Computed values

According to PET-OMat-S (machine-learned potential), KCaBr3 in Cmcm (-2.25% biaxial strain in the (001) plane) (remark: without LO-TO splitting) has a highest zone-center phonon of 210 cm-1.

According to DFT (r2SCAN), Ba4SnP in P4/mmm has a resistivity times mean free path, ρλ (along c) of 42.01 10⁻¹⁶ Ω m².

According to DFT (PBEsol), Rb2TlNO4 in Imm2 has a shear modulus (Hill average) of 15.14 GPa, a Young's modulus (Hill average) of 39.15 GPa, a Poisson's ratio (Hill average) of 0.293, a longitudinal speed of sound in a polycrystal of 3.083 km/s and a transverse speed of sound in a polycrystal of 1.669 km/s.

At the hybrid DFT (HSE06) level, Ba2CdIn2O6 in C2/m shows an electron effective mass of 0.38 m_e.

According to r2SCAN+D3(BJ), ZrSn2S3Se3 in P3m1 (-0.75% uniaxial strain along [11-20]) (remark: without LO-TO splitting) has a highest zone-center phonon of 335 cm-1.

At the DFT (PBEsol) level, Ag2SiTe3 in Cm shows a highest zone-centre vibration of the computed cell of 358.9 cm⁻¹.

According to mBJ, KBa2BiO in P4/mmm has a computed band gap of 0.8 eV.

According to DFT (PBEsol), Mg2ZrAu4Ge in P4/mmm has a lowest optical phonon at the zone centre (negative if imaginary) of 44.43 cm⁻¹, a resistivity from phonons at 300 K (in the basal plane) of 28.63 μΩ cm, a resistivity from phonons at 300 K (along c) of 63.56 μΩ cm, an electron-phonon coupling constant λ of 0.676 and an electrons' mean free path at 300 K of 4.218 nm.

At the rVV10 level, Sn3S5Te in Cm (on the lattice of W3S5Te) (remark: without LO-TO splitting) shows a highest zone-center phonon of 377 cm-1.

According to MACE-MPA-0+D3(BJ) (machine-learned potential), InTe in C2/m has a lowest optical phonon at the zone centre (negative if imaginary) of 26.97 cm⁻¹.

According to PET-OMAD-S+D3(BJ) (machine-learned potential), LiZnSbO4 in I-4 has a volume of 14 Å³/atom.

At the SOGGA level, LaScIn2N4 in C2/m shows an electron effective mass of 0.20 m_e.

According to DFT (PBEsol), Pb5C2Ge2Sn in R3m has a density of states within about 0.2 eV of the Fermi level of 0.457 states/eV per atom.

According to hybrid DFT (HSE06), Ti6Mn3TlIn2 in Cmmm has a density of states within about 0.4 eV of the Fermi level of 0.350 states/eV per atom, a highest zone-centre vibration of the computed cell of 320.3 cm⁻¹ and an energy of mixing from Ti2MnIn and Ti2MnTl in the P4/mmm structure of 0.169 meV/atom.

At the PET-MAD-S 1.6+D3(BJ) (machine-learned potential) level, CaSiAs2 in I-42d shows a volume of 24 Å³/atom.

At the DFT (PBEsol) level, Ca3VN3 in Cmcm shows a formation energy of -1.2 eV/atom.

At the PET-OMat-S (machine-learned potential) level, YRuCu in Imma (+2% biaxial strain in the (001) plane, other dimensions held) shows a lowest optical phonon at the zone centre (negative if imaginary) of 96.66 cm⁻¹.

According to PET-OMAD-S (machine-learned potential), K3NaC4N4 in Fmm2 has an elastic Debye temperature of 219.3 K.

According to MACE-MPA-0 (machine-learned potential), TlGa3Al2P6 in P3m1 (remark: without LO-TO splitting) has a highest zone-center phonon of 431 cm-1.

According to HSE06+D3(BJ), NiSe2 in P-3m1 (-1.2% biaxial strain in the (0001) plane) has a lowest optical phonon at the zone centre (negative if imaginary) of 149.1 cm⁻¹.

According to hybrid DFT (HSE06), Mn2FeAl in F-43m has a magnetic moment of 2.8 μB/atom.

At the DFT (r2SCAN) level, MgLaCu2 in Fm-3m (+3.6% biaxial strain in the (111) plane, other dimensions held) shows a computed band gap of 0.0 eV.

According to r2SCAN+D3(BJ), α-NSe has a lattice constant a of 9.709 Å, a lattice constant b of 9.763 Å, a lattice constant c of 6.364 Å, a density of 4.224 g/cm³, a mean distance to the nearest neighbour of 1.786 Å and a β of the conventional cell of 104.2 °. Experiment gives NSe (C2/c) a = 9.65, b = 9.73, c = 6.47 Å (on the paper's own axes) and a density of 4.2 g/cm³ (monoclinic).

According to HISS, MgSe in R3m (+2% uniaxial strain along [1-100]) has a computed smallest direct gap of 4.018 eV. As measured, unstrained MgSe (zincblende, F-43m) has a band gap of 4.0 eV.